Simulation summary

[HSE06+D3(BJ)] 3R-NbSe2: density of states within about 0.2 eV of the Fermi energy = 0.677 states/eV per atom, average Fermi velocity = 3.351 10⁵ m/s
[N12] CuTlI4 (I-4) (remark: doubtful: it relaxed to a cell whose proportions differ from the given one's by over 8%): CBM effective mass = 0.84 m_e
[PET-OMAD-S (machine-learned potential)] Cd3BeS2Te2 (R3m): bulk modulus B0 = 52 GPa
[r²SCAN] W2NbCN2 (Imm2, no. 44): mass density = 12.40 g/cm3, average nearest-neighbor distance = 2.046 Å, lattice parameter a = 5.744 Å, b-axis length = 9.175 Å, c-axis length = 5.088 Å, average distance from the W site to its first coordination shell = 2.099 Å
[PET-MAD-S 1.6 (machine-learned potential)] MgHgBe2Te4 (P3m1, no. 156): bulk modulus B0 = 44 GPa
[r²SCAN] Mg10GdY (C2/m): total magnetic moment per atom = 0.63 μB per atom
[HSE06] AgLi2PS4 (I-42m, no. 121) (remark: without LO-TO splitting): top zone-centre optical mode = 545 cm-1
[CAM-B3LYP] RbNa2F3 (Immm): computed E_gap = 10.92 eV
[HSE12s] Cd3SbClI2 (Pm): computed smallest direct gap = 1.331 eV, directional harmonic mean hole mass ⟨1/mh*⟩⁻¹ = 0.287 m_e, G_Hill = 6.74 GPa, Hill Young's modulus EH = 17.89 GPa, Poisson's ratio (Hill) = 0.327, vL (polycrystal) = 2.412 km s⁻¹
[PET-OMat-S (machine-learned potential)] MnFe2Ni (I4/mmm, no. 139), ε_biax = +1% in the (001) plane: lowest zone-centre optic mode frequency (negative when imaginary) = 192.9 cm-1
[r2SCAN+D3(BJ)-ATM] Sn6SiO8 (F-43m, no. 216): orientationally averaged electronic relative permittivity εr,∞ = 5.019, birefringence (ne − no) = 0.000
[RPA@r2SCAN] Pt2SnPb (P-6m2): ΔH_mix relative to PtSn (P63/mmc) and PtPb (P63/mmc) = 10.56 meV atom⁻¹
[PBE0] Ba2MnTeO6 (Fm-3m, no. 225), ε_biax = +1.5% in the (001) plane (remark: not the ground state): cell volume per atom = 14.1 Å^3/atom; vs measured: unstrained Ba2MnTeO6 (Fm-3m): volume 13.82 Å³/atom (2 K, diffraction)
[r2SCAN+D3(BJ)] Li2LaAlO4 (I-42m, no. 121), ε_biax = +2.4% in the (110) plane: low-frequency dielectric constant = 13.9
[LDA] Ba2AlNbO6 (Fm-3m, no. 225) (remark: doubtful: it includes the strain energy of another functional's geometry): ΔEf = -3.42 eV atom⁻¹
[LDA] GaAl4As4Sb (Imm2, no. 44): directional harmonic mean hole mass ⟨1/mh*⟩⁻¹ = 0.196 m_e
[rev-vdW-DF2] Ag2Sn3 (P-3m1, no. 164): density of states within about 0.2 eV of the Fermi energy = 0.458 states/eV per atom, elastic constant C11 = 46.15 GPa, elastic constant C12 = 54.53 GPa, elastic constant C13 = 46.30 GPa, elastic constant C33 = 53.94 GPa, elastic constant C44 = 2.44 GPa
[MACE-MPA-0 (machine-learned potential)] LiFeF6 (P312, no. 149), in the LiRuF6 lattice: lowest zone-centre optic mode frequency (negative when imaginary) = 73.89 cm-1
[r2SCAN+D4] MgAl2Se4 (P-42m): ΔEf = -1.15 eV atom⁻¹
[SCAN] Pt2Si (I4/mmm, no. 139): density of states within about 0.2 eV of the Fermi energy = 0.239 states/eV per atom, average Fermi velocity = 10.63 10⁵ m/s
[r²SCAN] BeZnSnSiAs4 (I-4, no. 82): CBM effective mass = 0.29 m_e
[r²SCAN] Fr2MnI6 (Fm-3m): cell volume per atom = 43.8 Å^3/atom
[AM05] Al3NP2 (Imm2): cell volume per atom = 16.5 Å^3/atom
[rVV10] LaBr2 (R3m, no. 160): average Fermi velocity = 1.055 10⁵ m/s
[r²SCAN] PbTiO3 (P2_1/m, no. 11), (100)-plane biaxial strain: +3%, cell clamped out of plane: lowest zone-centre optic mode frequency (negative when imaginary) = 37.44 cm-1, orientationally averaged electronic relative permittivity εr,∞ = 4.797, n∞ (orientational average) = 2.190; vs measured: unstrained PbTiO3 (P4mm): electronic permittivity 6.25; unstrained PbTiO3 (tetragonal, P4mm): refractive index 2.75 (at 589 nm)
[r²SCAN] HfMo2N (P4/nmm): density of states within about 0.2 eV of the Fermi energy = 0.443 states/eV per atom
[r2SCAN+SOC] BaCaAg2As2 (P-3m1, no. 164) (remark: doubtful: the gap is so narrow that the bands may be inverted): directional harmonic mean hole mass ⟨1/mh*⟩⁻¹ = 0.048 m_e
[B1WC] RuAl3 (P4_2/mnm, no. 136): computed E_gap = 0.76 eV
[EAM (force field)] TiW4 (R-3m, no. 166): cell volume per atom = 16.3 Å^3/atom
[HSEsol] Cu3Au-type PtNi3: computed E_gap = 0.00 eV
[MACE-MPA-0 (machine-learned potential)] MnFeIr6Al4 (C2/m): frequency of the highest optical mode at Γ in the computed cell = 357.1 cm-1, ΔH_mix relative to MnIr3Al2 (P-3m1) and FeIr3Al2 (P-3m1) = -1.302 meV atom⁻¹
[PBEsol] pyrochlore Sc2Si2O7 (Fd-3m, no. 227) (remark: without LO-TO splitting): top zone-centre optical mode = 859 cm-1